Calculated properties

evGW0@r2SCAN gives beta-SeO2 (Pmc21) a calculated widest gap near the Fermi level of 5.923 eV and a calculated gap between filled and empty levels of 5.923 eV.

r²SCAN predicts that phosphorus at the arsenic position (P(As)) in a sheet of SnAsTe₃ (1 in every 7 substituted) (remark: doubtful: the cells may differ in a second way, such as a distortion that only some of them made, so their differences needn't come from the stated change) has a work function of 5.05 eV.

r²SCAN predicts that an isolated sheet of monoclinic MoTaS₃Se (Cm, No. 8) (3-layer slab) (remark: doubtful) has a work function of 5.94 eV.

HSE12s gives a (110)-oriented surface of cubic CrMo (Pm3̄m, No. 221) (t_film = 8.4 Å) (remark: doubtful: it includes the strain energy of another functional's geometry) a surface energy of 3.66 J/m².

WC predicts that the (010) surface of Ca2ZrO4 (Pbam) (19.6 Å film) has an electron affinity of 0.91 eV.

r²SCAN gives a (101̄0)-oriented surface of hexagonal RhSr₆Sb₂ (P6̄2m, No. 189) (t_film = 7.5 Å) a work function of 2.53 eV.

PBEsol+DMFT predicts that a (010)-oriented surface of monoclinic AlMnB (C2/m, No. 12) (t_film = 5.8 Å) has a largest lasting moment of a d shell in the paramagnet of 2.608 μB and a largest instantaneous moment of a d shell of 3.010 μB.

r²SCAN predicts that SrMoWS6 (C2) has a mean electron effective mass of 0.55 electron masses.

HSE06 gives a (110)-oriented surface of tetragonal Pt₅TiMg₄ (P4/mmm, No. 123) (t_film = 8.3 Å) a work function of 4.17 eV.

GGA-PBEsol gives Li5NBr2 (Immm) a lattice constant a of 3.870 Å, a lattice constant b of 5.978 Å, a lattice constant c of 11.64 Å, a density of 2.573 g/cm³, a mean distance to the nearest neighbour of 2.095 Å and a shortest distance between two atoms of 1.908 Å. Experimentally, it has a = 6.024, b = 11.796, c = 3.907 Å (powder X-ray diffraction, on the paper's own axes).

r2SCAN+rVV10 gives orthorhombic Zn₁₀PdNi (Imm2, No. 44) a volume of 13.3 Å³ per atom.

GGA-PBEsol predicts that a (010)-oriented surface of monoclinic HZO (HfZrO₄) (Pc, No. 7) (t_film = 15.1 Å) has a calculated band gap of 3.49 eV.

GGA-PBEsol predicts that indium at the iridium position (In(Ir)) in cubic Ni₇Ir (Fm3̄m, No. 225) (1 in every 4 substituted) has a density of states within about 0.4 eV of the Fermi level of 1.472 states/eV per atom, a spin polarisation near the Fermi level of -47.08 % and a largest spin moment on one atom of 0.822 μB.

LDA gives trigonal Ti₅ZrC₆ (P3̄m1, No. 164) a density of states within about 0.4 eV of the Fermi level of 0.170 states/eV per atom.

r2SCAN+D3(BJ)-ATM gives a (311)-oriented surface of cubic lithia (Li₂O) (Fm3̄m, No. 225) (t_film = 5.5 Å) an ionization potential of 3.81 eV.

LDA predicts that the (100) surface of SrPd2Sb2 (P4/nmm) (13.9 Å film) (remark: doubtful: it includes the strain energy of another functional's geometry) has a surface energy of 0.87 J/m².

MACE-MPA-0 (machine-learned potential) gives a (110)-oriented surface of cubic ZnRhScMg (F4̄3m, No. 216) (t_film = 4.5 Å) a surface energy of 0.98 J/m².

r2SCAN+D3(BJ)-ATM+SOC predicts that orthorhombic HgZn₂S₃ (Cmc2₁, No. 36) has a hole mass (harmonic mean over directions) of 0.382 m_e.

HSE06 predicts that a (001) slab of Y₂Sb (about 8 Å thick, with lutetium in place of the outermost yttrium) has a calculated band gap of 0.00 eV.

LDA predicts that a (110)-oriented surface of cubic AlNiCoNb (F4̄3m, No. 216) (t_film = 10.4 Å) has a net magnetic moment of 0.00 μB per atom.

rMS-RPBEl predicts that tetragonal Cu₅FeAg₁₀ (I4mm, No. 107) (dopants far apart) has a density of states within about 0.4 eV of the Fermi level of 0.381 states/eV per atom, a spin polarisation near the Fermi level of -24.82 %, a net spin moment of the cell of 6.337 μB and a largest spin moment on one atom of 3.069 μB.

SCAN+rVV10 predicts that neutral antisite hafnium on the gallium sublattice (Hf(Ga)) in orthorhombic GaHf₃C (Cmcm, No. 63) (30-atom simulation cell, with respect to the elemental phases) (remark: doubtful: it includes the strain energy of another functional's geometry) has a formation energy of 2.57 eV.

MACE-MPA-0 (machine-learned potential) predicts that indium at the hafnium position (In(Hf)) in orthorhombic SnHfS₄ (Imma, No. 74) (1 in every 4 substituted) has a substitution energy of 3.97 eV.

HSEsol predicts that a (100)-oriented surface of tetragonal SnInAu₂Ba (I4̄m2, No. 119) (t_film = 6.9 Å) has a calculated band gap of 0.00 eV.